Pb3SnSe2Te2 (P4/mmm), ε_[110] = +1.5%, uniaxial by BLYP => atomic volume 35.6 Å³/atom
Cs3LuF6 (Fm-3m) by r2SCAN => atomic volume 23.9 Å³/atom
TeSeO4 (Ima2), -1.5% (100) biaxial strain by r2SCAN => atomic volume 15.2 Å³/atom [expt.: unstrained TeSeO4 (P1): volume 15.14 Å³/atom (diffraction)]
Zr3As4 (I-43d) by SevenNet-l3i5 (machine-learned potential) => atomic volume 19.5 Å³/atom
tin(IV) fluoride (C2/c), at 1 GPa by PET-OMat-S+D3(BJ) (machine-learned potential) => atomic volume 11.8 Å³/atom [expt.: SnF4 (I4/mmm) at ambient pressure: volume 13.01 Å³/atom (diffraction)]
In3GaAl2As6 (Cm), +1.2% biaxial strain in the (001) plane by HSE06 => atomic volume 25.8 Å³/atom
Ti2VIr2CoAl2 (P-4m2), P-4m2 site ordering, fraction of unlike pairs = 100% by r2SCAN => atomic volume 14.0 Å³/atom
InBAsSb (P4/mmm) by SCAN => atomic volume 20.3 Å³/atom
Sr2TeSe2 (I4/mmm) by vdW-DF-cx => atomic volume 30.1 Å³/atom
Hf5Cd4Al (P4/mmm) by PBEsol+SOC => atomic volume 19.7 Å³/atom
V3Ag (Pm-3m), at 2.5 GPa by PET-MAD-S 1.6 (machine-learned potential) => atomic volume 14.2 Å³/atom
Au4Sn (I4/m) by HSE06 => atomic volume 18.6 Å³/atom
Ag2ZnSiS2Te2 (Pm) by HSE06 => atomic volume 25.4 Å³/atom
Zn2SeTe (P-4m2) by Stillinger-Weber (force field) => atomic volume 25.6 Å³/atom
Pb3SnO (Pm-3m) by SCAN+rVV10 => atomic volume 25.2 Å³/atom
LuYIn6 (P4/mmm) by r2SCAN => atomic volume 24.2 Å³/atom